First-principles data

Q: What does PET-OMat-S (machine-learned potential) give for RhGa2O6 (Pnnm)?
A: The volume is 11.1 Å³/atom.

Task: estimate the r2SCAN+rVV10 result for GeBi₂Se₂Te₂ (R3̄m) (under 4 GPa pressure).
Answer: volume 26.1 Å³/atom

Task: estimate the GGA-PBEsol result for indium gallium sulfide (InGaS₃) (P6₁).
Answer: volume 23.3 Å³/atom

Task: estimate the GGA-PBEsol result for the Lu-Zr-Ag compound Lu₄ZrAg₅ (P4/mmm).
Answer: volume 21.1 Å³/atom

Q: What does HSE give for PbCdSTe (R3m)?
A: The volume is 27.1 Å³/atom.

Task: estimate the DFT-LDA result for zirconium titanium vanadium carbide (ZrTi₂VC₄) (C2/m) (biaxially strained by -1.2% in the (001) plane).
Answer: volume 10.0 Å³/atom

When LiHS (Pmc21) is measured, the volume is 15.81 Å³/atom (diffraction).
Task: estimate the GGA-PBEsol result for LiHS (Pmc21).
Answer: volume 15.2 Å³/atom

Task: estimate the r²SCAN result for lead strontium tantalum sulfide (Pb₃SrTa₂S₉) (P3̄m1).
Answer: volume 27.6 Å³/atom

Task: estimate the HSE result for In4GaP3As2 (Imm2) (-1% biaxial strain in the (001) plane).
Answer: volume 25.3 Å³/atom

Q: What does GGA-PBEsol give for Zr₄Si₄Te₂SeS (I4mm)?
A: The volume is 19.3 Å³/atom.

Q: What does vdW-DF2 give for GaSF (P3m1) (under 2 GPa pressure)?
A: The volume is 19.9 Å³/atom.

Task: estimate the DFT-LDA result for MgTl₂Br₂Cl₂ (I4/mmm).
Answer: volume 26.7 Å³/atom

Q: What does HSE give for magnesium gold antimonide (MgAuSb) (F4̄3m)?
A: The volume is 22.5 Å³/atom.

Q: What does HSE06+D3(BJ) give for Li₄NI (P4/nmm)?
A: The volume is 18.4 Å³/atom.

Experiment gives C22H12S2 (P1) a volume of 10.47 Å³/atom (93 K, diffraction).
Task: estimate the rVV10 result for C₂₂H₁₂S₂ (P1).
Answer: volume 10.3 Å³/atom

Q: What does rev-vdW-DF2 give for tungsten vanadium rhenium telluride (WVRe₂Te₈) (Imm2)?
A: The volume is 25.2 Å³/atom.